Crystal  Symmetry  System  Functional  Remark  Calculated band gap [eV]  observed
orthorhombic LuSe2  Pmmn  -1.5% [100] uniaxial strain  DFT-HSE06  -  0.0  -
tetragonal Nb6MoRu  I4/mmm  -  M11-L  -  0.0  -
monoclinic Cd5HgS3Te3  Cm  -  mTASK  -  1.6  -
rhombohedral C  R-3m  +0.5% [0001] uniaxial strain  HSE12s  -  0.0  unstrained C (diamond II, Fd-3m): band gap 5.47 eV
rhombohedral AlB4NP4  R3m  -  EV93  -  0.0  -
Ti3SbO2  P-3m1  at 9 GPa  HISS  -  0.0  -
orthorhombic Sn2C3Si3  Amm2  -  WC  -  0.0  -
monoclinic NaH3NBr  P21  -  DD-PBE0  -  7.4  -
tetragonal Sr2PbTiO6  P4mm  -  DFT-HSE06  -  2.2  -
monoclinic Au3Bi3Te5Se  Cm  lattice parameters set to In3Bi3Te5Se values  DFT-r2SCAN  -  0.7  -
tetragonal Sn2Cd2S3Te  P4mm  lattice parameters set to Pb2Cd2S3Te values  SCAN  -  0.0  -
A15 Mo3Si  Pm-3n  -  DFT (LDA)  -  0.0  band gap 0 eV (a metal, no gap)
tetragonal Ge2W  I4/mmm  -  HSE03  -  0.0  -
orthorhombic CH3Cl3Sn  Pnma  pressurized to 6 GPa  GLLB-SC  -  5.6  -
monoclinic Rb3KMg2Pb2  Pm  -  DFT-r2SCAN  doubtful: the gap is so narrow that the bands may be crossed or inverted  0.1  -
monoclinic Pd4Cu3Sn2  C2/m  -  OFR2  -  0.0  -
orthorhombic Mg2SeTe  Pmn21  Pm-ordered, unlike-pair fraction 50%  DD-RSH-CAM  doubtful: a label or description may not fit the structure that was computed  3.3  -
tetragonal Al4Ni3Ag  P-4m2  +1.6% [001] uniaxial strain  DFT-HSE06  -  0.0  -
hexagonal Pd2Si  P-62m  +2% (10-10) biaxial strain, out-of-plane dimension fixed  HISS  -  0.0  unstrained Pd2Si (P-62m): band gap 0 eV (a metal, no gap)
monoclinic Mg2Nb2O7  C2/m  -  DFT-HSE06  -  5.1  -
CoPt2Ni5  I4/mmm  -0.75% uniaxial strain along [001]  DFT (LDA)  -  0.0  -
tetragonal CsSrBi  P4/nmm  pressurized to 1 GPa  HSEsol  -  1.4  -
alpha-Mg2C3  -  -1% isotropic strain within the (001) plane  DFT-HSE06  -  2.6  -
orthorhombic PF3  Ama2  +1.5% isotropic strain within the (100) plane  GW (G0W0@r2SCAN)  -  10.4  -